With optB88-vdW, we obtain for Ta2NbMo5 in I4/mmm a density of states within about 0.2 eV of the Fermi energy of 0.551 states/eV per atom.

Calculations on Au2CdSiS3Te in Cm with GLLB-SC yield a calculated Eg of 0.82 eV.

With HSE06, we obtain for SnCdSSe in P2/m a calculated Eg of 0.45 eV.

With PBEsol, we obtain for Li2CdSn in Fm-3m a D_calc of 5.624 g cm⁻³, a mean nearest-neighbor separation of 2.864 Å, a unit-cell parameter a of 6.614 Å and an average Sn-site bond length (8 nearest neighbors) of 2.864 Å.

With rev-vdW-DF2, we obtain for α-SnSe in Pnma (+1.5% uniaxial strain along [001]) a calculated min. direct gap of 0.753 eV. Measurements on unstrained SnSe (orthorhombic layered Pmcn, Pnma) find a smallest direct gap of 1.05 eV (300 K, polarised white-light reflection/transmission).

Calculations on scheelite-type LuVO4 in I41/a (-1.2% biaxial strain in the (110) plane) with PBEsol yield a mean atomic volume of 11.1 Å3/atom. As measured, unstrained LuVO4 (I41/amd) has a volume of 12.80 Å³/atom (298 K, diffraction).

With WC, we obtain for Pd5Si in C2/m a density of states within about 0.2 eV of the Fermi energy of 0.601 states/eV per atom.

Calculations on La2Zn5Al3 in P-4m2 (at a pressure of 4.5 GPa) with r2SCAN yield a volumetric strain of -5.171 %.

Calculations on Cs2Rb2KCuSb2 in R-3m with vdW-DF-cx yield an electron effective mass m* of 0.18 m0.

Calculations on Rb3SbO4 in Imm2 (constrained to the Cs3SbO4 lattice) with HSE06+BSE yield a binding energy Eb of the lowest-energy direct exciton of 1.744 eV and an energy of the lowest optically active exciton of 2.787 eV.

With rev-vdW-DF2, we obtain for LaAlSi2 in P-3m1 a density of states within about 0.2 eV of the Fermi energy of 0.293 states/eV per atom.

With r2SCAN, we obtain for Y4TiP5 in I4/m an E_f of -1.67 eV atom⁻¹.

With PBEsol, we obtain for Sr2PtO4 in Cmmm a polycrystalline shear wave velocity of 2.670 km s⁻¹ and a Debye temperature from elastic constants of 348.0 K.

Calculations on NaMnO2 in P-1 with PBEsol yield a magnetization M of 0.00 μB/atom.

Calculations on FeNiCl6 in P-31m with vdW-DF-cx yield a magnetization M of 0.75 μB/atom.

With PBEsol, we obtain for vacancy-ordered double perovskite Rb2SeBr6 (-2.4% strain applied along the [111] axis) an E(ε) − E(0) of 1.435 meV per atom and a tension-positive uniaxial stress of -0.589 GPa.